Ti2AlC in R3m, on the lattice of Ti2GaC / DFT-HSE06 / calculated bandgap: 0.00 eV [experiment: unstrained Ti2AlC (MAX phase, P63/mmc): band gap = 0 eV (a metal, no gap)]
C12H14N4O2 in P2_1/c, no. 14, under 1.5 GPa / r2SCAN+D3(BJ) / average electron effective mass: 2.28 m_0
Pt8Ge in I4/mmm, no. 139 / optB86b-vdW / formation enthalpy: -0.10 eV/atom
Ga6Se3S2 in R-3m, no. 166 / DFT-r2SCAN / formation enthalpy: -0.37 eV/atom
ordered Si0.75Sn0.25 in Fm-3m, no. 225 / DFT-HSE06 / calculated bandgap: 0.00 eV
La4CuPdSn8 in Cm / DFT-PBEsol / mean atomic volume: 26.0 Å3/atom
CClN in Pmmn, no. 59, under 1.5 GPa / optB88-vdW (remark: without LO-TO splitting) / ω_max(Γ): 2234 1/cm [experiment: CClN (Pmmn) at ambient pressure: highest zone-centre phonon = 2210 cm⁻¹ (polycrystal, 78 K, Raman)]
La4AgS7 in C2/m, no. 12 / BEEF-vdW (remark: doubtful: it includes the strain energy of another functional's geometry) / formation enthalpy: -1.87 eV/atom
Ca2CoNi3 in C2/m, no. 12, +1.2% [010] uniaxial strain / DFT-PBEsol / mean atomic volume: 14.7 Å3/atom
InRu2P in Cmcm, no. 63, lattice fixed to that of MgRu2P / OFR2 / density of electronic states g(E) within roughly 0.2 eV on either side of the Fermi level: 0.682 states/eV per atom
ordered Si0.5Sn0.5 in I-4, no. 82 / BEEF-vdW / calculated bandgap: 0.42 eV
AuZn2 in Immm, no. 71, lattice fixed to that of AuAg2 / LDA (VWN) (remark: doubtful) / Fermi velocity averaged over the Fermi surface: 11.83 10⁵ m/s
Zr2V2C3N in R-3m, no. 166 / DFT-PBEsol / mean atomic volume: 10.6 Å3/atom
K2TlPO4 in Imm2, no. 44, ε_biax = +1.5% in the (001) plane / DFT-PBEsol (remark: doubtful) / average electron effective mass: 0.93 m_0
UIr3B2 in P6/mmm, no. 191, +1% [0001] uniaxial strain / DFT-PBEsol / lowest zone-centre optic mode frequency (negative when imaginary): 73.17 1/cm
CdSn3Se2Te2 in R3m, no. 160 / SevenNet-0 (machine-learned potential) (remark: without LO-TO splitting) / ω_max(Γ): 150 1/cm